Computed values

At the DFT-PBEsol level, tetragonal Pb3MgSnS5 (space group I4mm, tetragonal) (+1% (100) biaxial strain) shows a V/N of 24.4 Å3/atom. At the PET-OMat-S (machine-learned potential) level, hexagonal ordered In0.25Al0.75N (space group P-6m2, hexagonal) shows an E_f of -0.81 eV atom⁻¹. According to r²SCAN+rVV10, ZrReSe4 (space group P-6m2) (+2.4% uniaxial strain along [11-20]) has a DOS within ~0.2 eV of E_F of 0.513 states/eV per atom. According to DFT-PBE, rhombohedral YAlSe3 (space group R3c, rhombohedral) has an E_f of -1.26 eV atom⁻¹. According to PBEsol+D3(BJ), cubic Au3Cu (space group Pm-3m, cubic) (remark: doubtful) has a DOS within ~0.2 eV of E_F of 0.236 states/eV per atom. At the DFT-PBEsol level, orthorhombic PtCu4 (space group Immm, orthorhombic) shows a calculated bandgap of 0.00 eV. At the PET-OMat-S (machine-learned potential) level, trigonal ordered Cd0.5Hg0.5S0.5Se0.5 (space group P3m1, trigonal) (under uniaxial strain of +1.5% in the [11-20] direction, other dimensions fixed) (remark: without LO-TO splitting) shows a highest phonon wavenumber at q = 0 (without LO–TO splitting) of 226 1/cm. At the DFT-PBEsol level, SrHfO3 (space group P4/mbm) (-4.5% biaxial strain in the (110) plane) (remark: without LO-TO splitting) shows a highest phonon wavenumber at q = 0 (without LO–TO splitting) of 862 1/cm. According to DFT (LDA), HfZrC2 (space group R-3m) (+2% biaxial strain in the (0001) plane) has a V/N of 12.6 Å3/atom. According to PET-OMat-S (machine-learned potential), trigonal Sc2GaN3 (space group P-3m1, trigonal) has a polycrystalline shear modulus in the Voigt-Reuss-Hill approximation of 89.75 GPa, an isotropic Young's modulus in the Voigt–Reuss–Hill (VRH) scheme of 233.8 GPa, a stiffness matrix element C11 of 380.1 GPa, a stiffness matrix element C12 of 128.6 GPa, a stiffness matrix element C13 of 93.46 GPa and a stiffness matrix element C33 of 384.5 GPa. According to DFT-PBE, Ba2ZrTiO6 (space group P4/mmm) (-1.5% biaxial strain in the (110) plane) has a calculated minimum direct band gap of 2.358 eV. At the HSEsol level, monoclinic ordered AlP0.5As0.25Sb0.25 (space group Cm, monoclinic) shows a calculated minimum direct band gap of 1.538 eV. According to DFT-PBEsol, rock-salt calcium telluride (+1% [001] uniaxial strain) has a lowest q = 0 optical phonon frequency ν_opt (minus sign if imaginary) of 149.9 1/cm. In experiments on Cd0.5Zn0.5S0.5Se0.5 (wurtzite, P63mc), the band gap is 2.43 eV (film, 300 K, optical transmission). According to DFT (r2SCAN), orthorhombic ordered Cd0.5Zn0.5S0.5Se0.5 (space group Pmm2, orthorhombic) has a calculated minimum direct band gap of 1.351 eV. At the DFT (LDA) level, rhombohedral LaLuAl2O6 (space group R32, rhombohedral) (remark: without LO-TO splitting) shows a highest phonon wavenumber at q = 0 (without LO–TO splitting) of 782 1/cm. According to DFT-PBE, Sr2ZrTiO6 (space group P4/mmm) (at 15 GPa) has a lowest q = 0 optical phonon frequency ν_opt (minus sign if imaginary) of -200.9 1/cm. Experimentally, CuCo2S4 (Fd-3m) at ambient pressure has a volume of 15.14 Å³/atom (diffraction). At the CHGNet 0.3.0 (machine-learned potential) level, CuCo2S4 (space group Fd-3m) (at 2.5 GPa) shows a V/N of 14.9 Å3/atom. According to DFT-PBEsol, cubic HScO2 (space group Pa-3, cubic) has a V/N of 8.7 Å3/atom. Experiment gives SrSeO4 (P21/c) a volume of 14.52 Å³/atom (diffraction). At the DFT-PBE level, cubic strontium selenate (space group F-43m, cubic) shows a V/N of 18.2 Å3/atom. According to MACE-MPA-0 (machine-learned potential), rhombohedral ordered Zr0.5Ti0.5N (space group R-3m, rhombohedral) has an E − E(P3m1) of 8.52 meV per atom. According to PET-OMat-S (machine-learned potential), monoclinic CoNiGeSi (space group P21/m, monoclinic) (remark: without LO-TO splitting) has a highest phonon wavenumber at q = 0 (without LO–TO splitting) of 397 1/cm. When unstrained SiC (3C, F-43m) is measured, the density is 3.22 g/cm³ (300 K). According to DFT-PBE, β-silicon carbide (-3% [110] uniaxial strain) has a mass per unit volume of 3.241 g cm⁻³, an average nearest-neighbor distance of 1.873 angstrom, a shortest C–X distance (X in the first shell) of 1.873 angstrom, a first-shell C bond distance (max.) of 1.893 angstrom and a ⟨ε_⊥⟩ of 0.425 %. At the r²SCAN+D3(BJ) level, rhombohedral NbSTe (space group R3m, rhombohedral) shows a V/N of 23.2 Å3/atom. According to DFT (r2SCAN), monoclinic niobium(V) oxide (space group P2/m, monoclinic) (under uniaxial strain of -3% in the [010] direction, other dimensions fixed) has an average nearest-neighbor distance of 1.890 angstrom, a shortest O–X distance (X in the first shell) of 1.886 angstrom and a first-shell O bond distance (max.) of 2.235 angstrom. At the RPBE level, Al4PAs3 (space group Pmm2) (+1.5% biaxial strain in the (001) plane) (remark: doubtful) shows an electron effective mass m* of 0.33 m_e. According to DFT-PBEsol, orthorhombic Fe4Co (space group Fmmm, orthorhombic) has a unit cell dimension a of 2.789 angstrom, a cell length b of 3.953 angstrom, a c-axis lattice parameter of 19.78 angstrom, a mass per unit volume of 8.599 g cm⁻³, an average nearest-neighbor distance of 2.415 angstrom and a shortest Co–X distance (X in the first shell) of 2.412 angstrom. At the DFT-PBEsol level, tetragonal potassium disilicate (space group I41/a, tetragonal) (+2% (110) biaxial strain) (remark: doubtful) shows a hole conductivity effective mass (directional harmonic mean) of 4.276 m_e. At the DFT (r2SCAN) level, orthorhombic Ga2B3N4P (space group Imm2, orthorhombic) (keeping the Al2B3N4P lattice) shows a hole conductivity effective mass (directional harmonic mean) of 0.388 m_e. According to rev-vdW-DF2, MoTa2VO8 (space group Cm) has a magnetic moment of 0.25 μB/atom. According to MACE-MPA-0 (machine-learned potential), orthorhombic KYCrO3 (space group Imm2, orthorhombic) (remark: not the ground state; without LO-TO splitting) has a highest phonon wavenumber at q = 0 (without LO–TO splitting) of 547 1/cm. When unstrained Sc2O3 (Ia-3) is measured, the volume is 11.80 Å³/atom (diffraction). According to DFT-PBEsol, rhombohedral scandia (space group R-3c, rhombohedral) (-2% [1-100] uniaxial strain) has a V/N of 11.4 Å3/atom. Experimentally, Ge2Sb2Te5 (phase not stated) has a density of 6.15 g/cm³ (approximate). According to DFT-PBEsol, monoclinic GST-225 (space group Cm, monoclinic) has a unit cell dimension a of 13.34 angstrom, a cell length b of 5.980 angstrom, a c-axis lattice parameter of 9.418 angstrom, a mass per unit volume of 6.364 g cm⁻³, an average nearest-neighbor distance of 2.847 angstrom and an angle β between the conventional lattice vectors a and c of 134.5 degrees.